With DFT-PBE, we obtain for Dion–Jacobson layered perovskite Nb2LaCsO7 a volume of 16.1 Å³ per atom. In experiments on it, the volume is 15.49 Å³/atom (296 K, diffraction). Calculations on In2Cd3S6 [P3m1, no. 156] with r²SCAN+rVV10 yield a volume of 24.4 Å³ per atom. With HSE06+D3, we obtain for Lu2PbSe4 [Cmc2_1, no. 36] a volume of 25.7 Å³ per atom. Calculations on EuBO3 [P2_12_12_1, no. 19] with DFT-r2SCAN yield a volume of 10.8 Å³ per atom. When EuBO3 (P-1) is measured, the volume is 11.64 Å³/atom (diffraction). Calculations on cubic NaTaO3 [Pm-3m] with DFT-PBE yield a volume of 12.6 Å³ per atom. As measured, it has a volume of 12.15 Å³/atom (diffraction). Calculations on MnCsF5 [Immm, no. 71] with r²SCAN+U yield a volume of 16.4 Å³ per atom. With r²SCAN+rVV10, we obtain for ordered BeSe0.5S0.5 [I-42d, no. 122] a volume of 15.6 Å³ per atom. With DFT-PBE, we obtain for Rh2SF [P-6m2, no. 187] a volume of 16.0 Å³ per atom. With DFT-r2SCAN, we obtain for Rh5B4 [P6_3/mmc, no. 194] a volume of 10.8 Å³ per atom. Experiment gives it a volume of 10.72 Å³/atom (diffraction). Calculations on Os3W7B2C6 [P-6m2, no. 187] with DFT-r2SCAN yield a volume of 10.9 Å³ per atom. Calculations on Mn2La2Si2N [P4_2/nmc, no. 137] with DFT-r2SCAN yield a volume of 20.2 Å³ per atom. With DFT-r2SCAN, we obtain for VAg2KS4 [I-42m, no. 121] a volume of 23.4 Å³ per atom. Calculations on LiBe2(BO3)F2 [P321] with DFT-r2SCAN yield a volume of 10.9 Å³ per atom. Calculations on MgP2O6 [I-42m, no. 121] with DFT-r2SCAN yield a volume of 19.5 Å³ per atom. Calculations on Cu2MgO2 [P41212] with DFT-r2SCAN yield a volume of 12.1 Å³ per atom. With r²SCAN+rVV10, we obtain for FeOCl [Pmmn, no. 59] a volume of 16.1 Å³ per atom. As measured, FeOCl (Pmmn) has a volume of 16.47 Å³/atom (diffraction).